ScGa₂AlO₆ [No. 146], -3% equibiaxial strain in (0001), other strain components zero
functional: DFT-PBEsol
mean NN distance: 1.883 Å
shortest Al nearest-neighbour distance: 1.850 Å
first-shell Al bond distance (max.): 1.943 Å

Cu4S2SeTe [R3m]
functional: PET-OMAD-S (machine-learned potential)
shear modulus (VRH average): 12.03 GPa
Hill-averaged Young's modulus: 34.37 GPa
elastic stiffness coefficient c11: 97.57 GPa
elastic stiffness coefficient c12: 70.39 GPa
elastic stiffness coefficient c13: 68.61 GPa
elastic stiffness coefficient c33: 111.6 GPa

NaYCdN₂ [No. 115]
functional: DFT (LDA)
atomic volume: 18.9 Å^3/atom

TaSi₂CGe₂ [No. 44]
functional: PET-OMat-S (machine-learned potential)
bulk elastic modulus: 104 GPa

Ba₂TiSnO₆ [No. 225], +1.5% (110) biaxial strain
functional: DFT-PBE
lowest Γ-point phonon frequency excluding acoustic modes (imaginary reported as negative): 104.9 cm^-1
mean high-frequency relative permittivity: 5.395
mean long-wavelength refractive index: 2.323

GeSi₂O₆ [No. 21], -2.25% strain applied along the [001] axis
functional: HSE06@PBE
computed band gap: 6.58 eV

K₂CoPtF₆ [No. 123]
functional: DFT-PBEsol
remark: doubtful: a missing or small moment may come from starting with too little spin, or none
cell parameter a: 4.142 Å
cell parameter along the c axis: 8.553 Å
Pt-site bond length averaged over the 6 nearest neighbours: 2.159 Å

CSi₉ [No. 119]
functional: PW91
atomic volume: 18.4 Å^3/atom

W₃S₄Se₂, two-dimensional structure, both in-plane lattice constants changed by +1.5%
functional: GFN1-xTB (tight binding)
E_strained − E_unstrained: 5.493 meV per atom
mean normal membrane stress (tension positive): 1.888 N/m

1T-SnSe2 [P-3m1], +1.5% uniaxial strain along [11-20], other dimensions held
functional: PBE+D3(BJ)
remark: without LO-TO splitting
highest phonon wavenumber at q = 0 (without LO–TO splitting): 237 cm^-1

BaAu₄S₆ [No. 166]
functional: PET-MAD-S 1.6 (machine-learned potential)
remark: without LO-TO splitting
highest phonon wavenumber at q = 0 (without LO–TO splitting): 326 cm^-1

bismuth telluride chloride [No. 186]
functional: HSE06@PBE
computed band gap: 1.70 eV
expt.: band gap = 0.77 eV (an absorption edge that doping may raise slightly, at 5 K, by infrared transmission, on thin flakes)

Ga₂BSb₃ [No. 156]
functional: rVV10
N(E) within ~0.2 eV of EF: 0.050 states/eV per atom

ScGaAl2O6 [R3]
functional: MACE-MPA-0 (machine-learned potential)
bulk elastic modulus: 200 GPa

HfTiS₂Se₂, two-dimensional structure, +1.6% uniaxial strain along the shortest lattice vector
functional: DFT-r2SCAN
computed band gap: 0.42 eV

strontium stannate [No. 74], -3% (001) biaxial strain
functional: LAK
computed band gap: 3.28 eV
expt.: unstrained SrSnO3 (orthorhombic perovskite, Pnma): band gap = 4.27 eV (indirect)